Crystal, Space group, System, Functional, Remark, Result, observed
monoclinic HfO2, P21/c, "neutral Li interstitial, 24-atom cell, from the pure elements", DFT-PBE, -, formation enthalpy 1.4 eV, -
InAlZnO4, R3m, -, MACE-MPA-0+D3(BJ) (machine-learned potential), -, volume 11 A^3/atom, -
RuAl2(110) slab, "I4/mmm, tetragonal", 17.7 Å film, WC, -, electron work function 4.5 eV, -
CuFeOSe, P3m1, "(11-20) surface, 3.5 Å film", DFT-PBE, not the ground state, mean density of states in a window of roughly ±0.2 eV centred on EF 0.959 states/eV per atom; electron spin polarization in an energy window around EF -15.17 %; highest spin magnetic moment among all atomic sites 2.857 μB, -
Ga3SeS2, C2/m, "sheet, 2 layers", HSE06@PBE, -, computed minimum vertical band gap 2.627 eV, -
tetragonal ZrO2, -, -, r2SCAN+D3(BJ), -, formation enthalpy -3.8 eV per atom, "ZrO2 (monoclinic, P21/c): formation enthalpy -1100.6 kJ/mol (298 K)"
PbSi3C4, "P3m1, trigonal", -, DFT-PBEsol, -, computed widest band gap in the vicinity of the Fermi level 0.413 eV; computed energy of the lowest unoccupied state relative to the highest occupied state 0.413 eV, -
ordered GeSe0.5Te0.5, "P21/m, monoclinic", "two-dimensional structure, 1 layer", DFT (LDA), -, conduction band minimum below the vacuum level 3.9 eV, -
Y2PtZn, "P4/mmm, tetragonal", "In on the Zn site, 1 in 8", DFT-PBE, -, substitution energy -0.2 eV, -
BN, Fmm2, "sheet, 3 layers", PBE0@PBE, -, computed minimum vertical band gap 6.291 eV, "BN (hexagonal (h-BN), P63/mmc): smallest direct gap 6.45 eV (film, doped, 300 K, photocurrent excitation spectroscopy)"
ordered Ta0.5Nb0.5P, "Cm, monoclinic", "neutral interstitial H, 24-atom cell, from the pure elements", RPBE, doubtful: it includes the strain energy of another functional's geometry, formation enthalpy 0.2 eV, -
Mg3STe2, "P3m1, trigonal", "Bi on the Te site (site 1 of 2), 1 in 8", DFT-PBEsol, "doubtful: the moment doesn't fit the electron count, so bands are partly filled on this k-mesh", total spin magnetic moment of the cell 0.775 μB; highest spin magnetic moment among all atomic sites 0.247 μB, -
orthorhombic WP2(010) slab, -, 22.4 Å film, DFT-PBEsol, doubtful: it includes the strain energy of another functional's geometry, surface energy γ 1.7 J/m², -
GaPSe4(100) slab, "I-4, tetragonal", 12.0 Å film, DFT-PBEsol, -, conduction band minimum below the vacuum level 4.6 eV, -
InGa3PAs2Sb, "Pm, monoclinic", -, MACE-MPA-0 (machine-learned potential), -, volume 26 A^3/atom, -
ordered InTe0.5S0.5, -, two-dimensional structure, WC, doubtful, conduction band minimum below the vacuum level 4.1 eV, -